Calculated properties

Calculations on Al4 Ba1 S7 (space group #42) with r²SCANh yield a volume of 22.8 Å³ per atom. In experiments on Al4 Ba1 S7 (Pmn21), the volume is 22.61 Å³/atom (293 K, diffraction).

Calculations on Cd3 Mg2 Pb4 (space group #139) with r2SCAN yield a density of 8.71 g/cm³, a cohesive energy of 2.00 eV/atom and a states at Fermi level of 0.43 per eV per atom.

With DD-r²SCANH, we obtain for α-quartz SiO2 (space group P3221) an excess of the least direct gap over the band gap by DD-r2SCANH of 0.32 eV.

With r²SCAN+U, we obtain for CoO2 (cobalt dioxide) (space group #58) a shear modulus of 152 GPa and a Young's modulus of 378 GPa.

With r²SCAN+D4, we obtain for PBrF2 (space group Pnma) a net magnetic moment of 0.00 μB per atom.

Calculations on Au1 Br1 Rb2 (space group #123) with HSE06 yield a computed band gap of 1.86 eV.

With the Hubbard-I limit (on PBEsol, with multiplets scaled to measurement), we obtain for K3 O8 V2 Yb1 (space group #164) a charge-transfer energy from the filled bands to the 4f shell of 4.1 eV and a valence of the lanthanide in the Hubbard-I limit of 3.

With r²SCAN+U+rVV10, we obtain for Br1 Cl1 Co1 (space group #24) a volume of 26.6 Å³ per atom.

With r²SCAN+U, we obtain for Ba2 Fe1 O6 Zr1 (space group #166) a formation energy of -2.90 eV per atom.

Calculations on Ba3 O9 Sr1 Ta2 (space group #164) (no spin) with PBE yield a shear modulus of 52 GPa and a Young's modulus of 130 GPa.

Calculations on Br7 K1 Pd3 (space group #146) with r²SCAN+rVV10 yield a density of 5.18 g/cm³, an energy above competing phases of 132 meV/atom and a cohesive energy of 2.80 eV/atom.

Calculations on Br4 Cs2 Mg1 (space group #62) with HSEsol yield a formation energy of -1.84 eV per atom.

Calculations on Br6 Ca2 F1 Rb3 (space group #139) with r²SCAN+rVV10 yield a net magnetic moment of 0.00 μB per atom.

Calculations on Ba1 Cl6 Pb2 (space group #159) with r²SCAN+rVV10 yield a net magnetic moment of 0.00 μB per atom.

Calculations on C1 I1 N1 S1 (space group #4) with r²SCAN+D4 yield a density of 2.95 g/cm³ and an energy above competing phases of 453 meV/atom.

Calculations on CsLu3As2Se2 (space group R-3m) (gap: HSE06, wavelength: 800, thickness: 500) with r²SCAN+rVV10 with independent particles and HSE06's gap yield an electronic permittivity by independent particles of 8.81.

Calculations on Li2Cu5S5 (space group P3m1) (no spin) with r2SCAN yield a formation energy of -0.55 eV per atom.

Calculations on Cl1 F6 O2 Sb1 (space group #13) with r²SCAN+rVV10 yield a volume of 13.9 Å³ per atom. Measurements on it find a volume of 14.86 Å³/atom (100 K, diffraction).

With HSE06, on the structure from r²SCANh, we obtain for Cu1 Lu3 S7 Si1 (space group #173) an electronic permittivity in HSE06 of 6.55.

With r2SCAN, we obtain for As1 Zr2 (space group #194) a formation energy of -0.71 eV per atom.

With r2SCAN, we obtain for Be2Al2O5 (space group Cmc21) a density of 3.00 g/cm³, an energy above competing phases of 166 meV/atom and a cohesive energy of 6.23 eV/atom.

With r²SCAN+rVV10, we obtain for KY2CuS4 (space group Cmcm) a density of 3.79 g/cm³, an energy above competing phases of -23 meV/atom and a cohesive energy of 5.20 eV/atom.

With PBE, we obtain for LaO (lanthanum monoxide) (space group #166) a volume of 24.9 Å³ per atom.

Calculations on C2 Sc1 Ti1 (space group #194) with r2SCAN yield a volume of 11.4 Å³ per atom.